Computed values

Q: What does HSE06 give for NaInSb4 (F222)?
A: The calculated electronic band gap is 1.36 eV.

Task: estimate the HSE06 result for monoclinic Ti2Ta2Ga5Sb3 (titanium tantalum gallium antimonide) (P2, monoclinic).
Answer: calculated electronic band gap 0.00 eV

Q: What does r²SCAN give for monoclinic YWN3 (yttrium tungsten nitride) (C2/c, monoclinic)?
A: The calculated electronic band gap is 2.71 eV.

Q: What does HSE06 give for trigonal zinc tin nitride (P3m1, trigonal)?
A: The calculated electronic band gap is 1.77 eV.

Task: estimate the r²SCAN result for Ir3Bi2S2 (R-3m).
Answer: calculated electronic band gap 0.00 eV

Q: What does r2SCANh give for trigonal Li2Mg2Zr2Ir2Sn3 (P3m1, trigonal) (no spin)?
A: The calculated electronic band gap is 0.58 eV.

Task: estimate the HSE06 result for NaLi7Mg4Cd4Bi8 (I-4m2) (remark: without spin-orbit coupling).
Answer: calculated electronic band gap 0.30 eV

Q: What does HSE06 give for triclinic potassium pentavanadate (P-1, triclinic)?
A: The calculated electronic band gap is 3.66 eV.

Q: What does HSE06+D3 give for Pb2Bi2Te3Se2 (P-3m1)?
A: The calculated electronic band gap is 0.58 eV.

Task: estimate the HSE06 result for cubic TaReTe (tantalum rhenium telluride) (F-43m, cubic).
Answer: calculated electronic band gap 0.00 eV

Q: What does GW (G0W0 from r2SCAN) give for β-gallium(II) sulfide (start: r²SCAN)?
A: The calculated electronic band gap is 3.03 eV.
In the lab, it shows a band gap of 2.59 eV (beta polytype, hexagonal, 77 K).

Q: What does HSE06 give for monoclinic InGaSe2Cl2 (P2_1, monoclinic)?
A: The calculated electronic band gap is 3.41 eV.

Q: What does HSE06 give for monoclinic Ag2Ga2TeS3 (C2, monoclinic)?
A: The calculated electronic band gap is 1.91 eV.

Q: What does HSE06 give for tetragonal Sr4Au2BiAs (strontium gold bismuth arsenide) (P4/mmm, tetragonal)?
A: The calculated electronic band gap is 0.40 eV.

Q: What does HSE06 give for orthorhombic Na3CuSn2Ge2 (sodium copper tin germanide) (Pmmn, orthorhombic)?
A: The calculated electronic band gap is 0.43 eV.

Q: What does HSE06 give for triclinic PbSe4 (lead selenide) (P1, triclinic)?
A: The calculated electronic band gap is 1.22 eV.